Computed values

ordered BaZr$_{0.5}$Ti$_{0.5}$O$_3$ (Amm2, no. 38), -2% equibiaxial strain in (100) by PET-MAD-S 1.6+D3(BJ) (machine-learned potential) => mean atomic volume 14 A^3/atom
AlO$_4$Ti$_2$ (Fd-3m, no. 227), at 3 GPa by GFN1-xTB (tight binding) => mean atomic volume 9 A^3/atom
CuInSe$_2$ (P-4m2, no. 115), at 2 GPa by revPBE+D3(BJ) => mean atomic volume 23 A^3/atom; vs measured: CuInSe2 (I-42d) at ambient pressure: volume 24.30 Å³/atom (293 K, diffraction)
C$_2$GeO$_6$ (C222, no. 21) by SevenNet-0 (machine-learned potential) => mean atomic volume 11 A^3/atom
Pb2FeNbO6 (P4/mmm) by PBEsol => mean atomic volume 12 A^3/atom
Mo$_3$Ni (Pm-3m, no. 221) by SCAN => mean atomic volume 14 A^3/atom
In4PN3 (P-43m) by r²SCAN => mean atomic volume 18 A^3/atom
IrSi$_8$Ti$_4$W$_3$ (Pm, no. 6) by LDA => mean atomic volume 14 A^3/atom
ordered Hf$_{0.25}$Zr$_{0.75}$S$_2$ (Amm2, no. 38) by MACE-MPA-0+D3(BJ) (machine-learned potential) => mean atomic volume 20 A^3/atom
CsPt$_2$S$_3$ (R-3m, no. 166) by MACE-MPA-0 (machine-learned potential) => mean atomic volume 28 A^3/atom
OV (Pm-3m, no. 221) by r2SCAN+rVV10 => mean atomic volume 10 A^3/atom; vs measured: OV (Fm-3m): volume 8.74 Å³/atom (diffraction)
Ge$_2$NiPd (Pmn2$_1$, no. 31) by PET-MAD-S 1.6 (machine-learned potential) => mean atomic volume 15 A^3/atom
FeI$_6$Pb$_2$ (Fm-3m, no. 225) by PBE => mean atomic volume 34 A^3/atom
Se3Cl2 (P21/c) by r2SCAN+D3(BJ) => mean atomic volume 26 A^3/atom
ordered Mo$_{0.5}$W$_{0.5}$SSe (P-6m2, no. 187), +0.75% equibiaxial strain in (0001) by GFN1-xTB (tight binding) => mean atomic volume 18 A^3/atom
AlAs$_3$Sc$_2$ (P-6m2, no. 187) by LDA => mean atomic volume 19 A^3/atom
NiSi2 (Fm-3m) by LDA => mean atomic volume 13 A^3/atom; vs measured: volume 13.17 Å³/atom (diffraction)
Ga4InN5 (R-3m) by MACE-MPA-0 (machine-learned potential) => mean atomic volume 10 A^3/atom
ReSTe (F-43m, no. 216) by PBE => mean atomic volume 22 A^3/atom; vs measured: volume 21.19 Å³/atom (diffraction)
Al2SbAs (F-43m) by PET-OMAD-S (machine-learned potential) => mean atomic volume 26 A^3/atom
C$_2$N$_2$TaW$_3$ (Pmm2, no. 25), +2% equibiaxial strain in (001) by MACE-MPA-0 (machine-learned potential) => mean atomic volume 11 A^3/atom
La$_4$O$_9$Y$_2$ (C2/m, no. 12), +3% equibiaxial strain in (001) by MACE-MPA-0 (machine-learned potential) => mean atomic volume 16 A^3/atom
AgS$_3$Ta (R3c, no. 161) by PBEsol => mean atomic volume 20 A^3/atom; vs measured: AgS3Ta (Cmc21): volume 18.39 Å³/atom (diffraction)
cotunnite-type H$_2$Mg by PW91 => mean atomic volume 8 A^3/atom; vs measured: H2Mg (P42/mnm): volume 10.27 Å³/atom (diffraction)